First-principles data

K6ZnS4 in P63mc by r²SCAN+rVV10 -> volume 28.2 Å³/atom
Al35IrN36 in P3m1 by r²SCAN -> volume 10.5 Å³/atom
Ir3AsSe7 in R3 by r²SCAN+rVV10 -> volume 19.4 Å³/atom
Hf2Os3Al in R-3m by r²SCAN -> volume 16.5 Å³/atom
Heusler Co2VAl by r²SCAN -> volume 11.7 Å³/atom
Ba2YInTe5 in Cmc21 by r²SCAN -> volume 37.2 Å³/atom; vs lab value: volume = 35.49 Å³/atom (153 K, diffraction)
Bi2Ge2S5 in P-3m1 by r²SCAN+D4 -> volume 23.6 Å³/atom
Y4ZrSi3 in P-31m by r²SCAN -> volume 23.5 Å³/atom
silicon diphosphate in P63/m by r²SCAN -> volume 11.6 Å³/atom; vs lab value: SiP2O7 (P21/c): volume = 11.01 Å³/atom (diffraction)
Dion–Jacobson RbSr2Nb3O10 by r²SCAN -> volume 14.7 Å³/atom; vs lab value: volume = 14.48 Å³/atom (diffraction)
BiAuO2 in Cmcm by r²SCAN -> volume 19.5 Å³/atom
perovskite LaPdO3 by r²SCAN -> volume 13.0 Å³/atom; vs lab value: volume = 12.86 Å³/atom (diffraction)